First-principles data

crystal  symmetry  system  method  remark  result  expt.
Mg5SiP2  R-3m  -  DFT (r2SCAN)  -  calculated electronic band gap 0.84 eV  -
La₅SnSi₂O  No. 140  -  DFT (r2SCAN)  -  average volume per atom 28.5 Å^3/atom  -
Sr₃Fe₄O₉ (strontium iron oxide)  No. 204  -  r²SCAN+U  -  total magnetic moment per atom 0.16 Bohr magnetons per atom  -
CuScCr₄S₈ (copper scandium chromium sulfide)  No. 216  -  DFT (r2SCAN)  -  calculated electronic band gap 1.34 eV  -
1T-vanadium(IV) selenide  -  -  r²SCAN+rVV10  -  average volume per atom 20.5 Å^3/atom  -
HfSnWSe₆ (hafnium tin tungsten selenide)  No. 1  -  r²SCAN+rVV10  -  average volume per atom 25.2 Å^3/atom  -
Mg₂WSe₅ (magnesium tungsten selenide)  No. 3  -  r²SCAN+rVV10  -  average volume per atom 25.6 Å^3/atom  -
Ca₃RuO₅ (calcium ruthenium oxide)  No. 9  -  DFT (r2SCAN)  -  calculated electronic band gap 0.44 eV  -
Mo₂Mn₄Zn₄GaAl₂B₂  No. 65  -  DFT (r2SCAN)  -  density 6.91 g/cm3; energy above the convex hull of competing phases 62 meV atom⁻¹; cohesive energy of the solid 3.73 eV per atom; DOS at the Fermi level 0.31 per eV per atom  -
CsCl-type nickel monoaluminide  -  (211) surface, no spin  DFT (r2SCAN)  -  E_vac − E_F 4.68 eV  NiAl (CsCl structure (B2), Pm-3m): work function 4.81 eV ((110) face, photoemission low-energy cutoff)
titanium monosilicide  No. 141  -  the RPA on a reaction (on r²SCAN's orbitals)  -  RPA-calculated energy liberated on incorporation of H₂ 0.02 eV per molecule  -
Fe₁₁O₁₂ (iron oxide)  No. 2  -  r²SCAN+U  -  average volume per atom 10.3 Å^3/atom  -
Zn₂InRuO₆ (zinc indium ruthenium oxide)  No. 146  -  DFT (r2SCAN)  -  average volume per atom 11.0 Å^3/atom  -
MnCu₂ intermetallic  No. 57  compare: mixture  LDA against the same mixture relaxed again  -  LDA energy relative to the mixture of competing phases -35 meV atom⁻¹  -
Fe₅GeSi₄  No. 166  -  DFT (r2SCAN)  -  bulk elastic modulus 255 GPa  -
VPt2Al3  P-3m1  -  DFT (r2SCAN)  the magnetic order is undecided  total magnetic moment per atom 0.02 Bohr magnetons per atom  -
Ga₃VO₆ (gallium vanadium oxide)  No. 15  -  r²SCAN+U  -  total magnetic moment per atom 0.00 Bohr magnetons per atom  -
Ag₂ZrTiN₂S₂  No. 6  (001) surface  DFT (r2SCAN)  -  surface energy σ 0.39 J/m^2  -
Sc₃ZrN (scandium zirconium nitride)  No. 164  -  DFT (r2SCAN)  the magnetic order is undecided  total magnetic moment per atom 0.27 Bohr magnetons per atom  -
TlAgCd₆O₈ (thallium silver cadmium oxide)  No. 225  -  DFT (r2SCAN)  -  density 8.71 g/cm3; energy above the convex hull of competing phases 21 meV atom⁻¹; cohesive energy of the solid 3.19 eV per atom; DOS at the Fermi level 0.11 per eV per atom  -
MoFe₃Al₆Si₂ (molybdenum iron aluminum silicide)  No. 129  -  DFT (r2SCAN)  -  density 5.12 g/cm3; energy above the convex hull of competing phases 27 meV atom⁻¹; cohesive energy of the solid 4.49 eV per atom; DOS at the Fermi level 0.09 per eV per atom  -
γ′-tetranickel nitride  -  -  DFT (r2SCAN)  -  density 8.16 g/cm3; DOS at the Fermi level 0.89 per eV per atom  -
Fe8NH  P4/mmm  -  DFT (r2SCAN)  -  heat of formation -0.03 eV per atom  -
GaTiN₂ (gallium titanium nitride)  No. 160  -  DFT (r2SCAN)  -  density 5.79 g/cm3; energy above the convex hull of competing phases 97 meV atom⁻¹; cohesive energy of the solid 5.48 eV per atom; DOS at the Fermi level 0.23 per eV per atom  -
beryllium monosulfide  No. 186  -  DFT (r2SCAN)  -  total magnetic moment per atom 0.00 Bohr magnetons per atom  -
Mg2GeO4  Imma  no spin  DFT (r2SCAN)  -  average volume per atom 10.2 Å^3/atom  Mg2GeO4 (Fd-3m): volume 10.01 Å³/atom (diffraction)
Sr2Lu2O5  P2/c  -  DFT (r2SCAN)  -  density 6.95 g/cm3; energy above the convex hull of competing phases 120 meV atom⁻¹; cohesive energy of the solid 6.31 eV per atom  -
Ni2O(SO4)2·9H2O  P1  -  r²SCAN+rVV10  -  heat of formation -1.14 eV per atom  -
SrMn₃HfN₅ (strontium manganese hafnium nitride)  No. 160  -  DFT (r2SCAN)  -  largest local moment 3.59 μ_B; magnetization 0.00 T; magnitude of the spin polarisation P at the Fermi energy 0.00 %; energetic preference for ferromagnetism over the lowest-lying alternative ordering -80 meV per magnetic atom  -
BaPt₅In₂ intermetallic  No. 58  -  DFT (r2SCAN)  -  calculated electronic band gap 0.00 eV  -
Ag₂BiGeO₅  No. 9  -  r²SCAN+rVV10  -  largest local moment 0.36 μ_B; magnetization 0.00 T; energetic preference for ferromagnetism over the lowest-lying alternative ordering -25 meV per magnetic atom  -
KTlBr₄ (potassium thallium bromide)  No. 62  -  DFT (r2SCAN)  -  electronic part of the relative permittivity at the r²SCAN level 3.27  -